First-principles data

compound; space group; case; experimental value; method; remark; result
CoFe₉Pt₂; C2/m; -; -; EAM (force field); -; "shear modulus (VRH average) 87.55 GPa; aggregate Young's modulus Y (VRH) 232.0 GPa; isotropic Poisson ratio (VRH) 0.325; polycrystalline longitudinal elastic wave velocity vl 5.431 km s⁻¹; aggregate shear-wave velocity VS 2.767 km s⁻¹; Debye characteristic temperature from elastic data 408.7 K"
B₄Fe₂Mo; Immm; -; -; LDA; -; calculated bandgap energy 0.00 eV
Al₂C₂Hf₃Ta; P6̄m2; -; -; PET-OMAD-S (machine-learned potential); -; "aggregate shear-wave velocity VS 2.995 km s⁻¹; Debye characteristic temperature from elastic data 394.4 K"
As₆Pb₆RaSr₂; P3̄1m; -; -; PET-MAD-S 1.6 (machine-learned potential); -; formation energy -0.51 eV per atom
Hg₃S₄Sn; P4̄3m; (001)-plane biaxial strain: +2%, cell clamped out of plane; -; v2-sregTM; doubtful; directionally averaged hole effective mass (harmonic mean) 1.062 m_0
Pb; I4/mmm; -; Pb (Fm-3m): volume = 30.33 Å³/atom (diffraction); PET-MAD-S 1.6 (machine-learned potential); -; volume 31.3 Å3/atom
Ba2HfZrF12; C222; +1.5% biaxial strain in the (100) plane; -; HSE06; -; "calculated min. direct gap 8.742 eV; energy relative to the unstrained structure 2.966 meV per atom; mean biaxial stress (tension positive) 2.534 GPa"
CsRbMgH4; Cmcm; -; -; PBEsol; -; me* 0.46 m_0
CdPd₄Sb₃Sr₂; P4̄m2; -; -; PET-OMat-S (machine-learned potential); -; formation energy -0.74 eV per atom
CoNi2Ag3Sn6; Pm; -; -; PBEsol; -; formation energy 0.05 eV per atom
NiRu₃; Cmmm; at the lattice parameters of Fe₃Ni; -; PBEsol; -; "average nearest-neighbor distance ⟨dNN⟩ 2.367 angstrom; avg. 1NN shell distance (Ru site) 2.550 angstrom"
In₃Ru; P4₂/mnm; ε_biax = -0.75% in the (110) plane; -; PBEsol; -; "energy relative to the unstrained structure 1.599 meV per atom; mean biaxial stress (tension positive) -1.378 GPa"
AgCuN₆Si₄; P6̄m2; -; -; GAM; -; calculated min. direct gap 0.353 eV
AuNi₆Pt; P4/mmm; ε_biax = -0.75% in the (001) plane; -; PBEsol; -; "lattice constant a 3.593 angstrom; unit-cell edge length c 7.299 angstrom; D_calc 13.11 g cm⁻³; average nearest-neighbor distance ⟨dNN⟩ 2.535 angstrom; shortest Ni nearest-neighbour distance 2.533 angstrom; largest Ni–ligand distance in the first coordination shell 2.589 angstrom"
InS₂Sb; P4/mmm; -; -; PBEsol; -; formation energy -0.24 eV per atom
N₂PbTi₄Zn; P6̄m2; (0001)-plane biaxial strain: +1.6%, cell clamped out of plane; -; HSE06; -; calculated bandgap energy 0.00 eV
P₂S₂SiV₂; P6̄m2; -; -; PBEsol; -; DOS within ~0.2 eV of EF 0.458 states/eV per atom
Al₂CoNi; Fm3̄m; at the lattice parameters of NiAgAl₂; -; AM05; -; "DOS within ~0.2 eV of EF 0.749 states/eV per atom; Fermi velocity averaged over the Fermi surface 3.660 10⁵ m/s; near-EF spin polarization -20.24 %; maximum site-projected spin moment 0.458 μ_B"
B2 AlPd; Pm3̄m; uniaxial [111] strain of +0.5%; -; rev-vdW-DF2; -; volume 14.4 Å3/atom
Ti3Pt2NiSi3; P3m1; -1% uniaxial strain along [11-20]; -; B3PW91; -; calculated min. direct gap 2.224 eV
HgPbSe₄Sn₂; Cmmm; -; -; TM; doubtful; DOS within ~0.4 eV of EF 0.199 states/eV per atom
BeHgPbSe₄; C2; -; -; PBEsol; -; volume 26.0 Å3/atom
CoGeNiSi; Pm; ε_biax = -0.5% in the (001) plane; -; r2SCAN; -; "DOS within ~0.2 eV of EF 0.318 states/eV per atom; energy relative to the unstrained structure 0.662 meV per atom; mean biaxial stress (tension positive) -1.590 GPa"
Br₂I₄NbRb₂; C2/m; uniaxial [100] strain of +1%; -; PBEsol+DMFT; -; "largest persistent d-electron local moment in the paramagnet 0.984 μ_B; largest instantaneous d-shell magnetic moment 1.725 μ_B"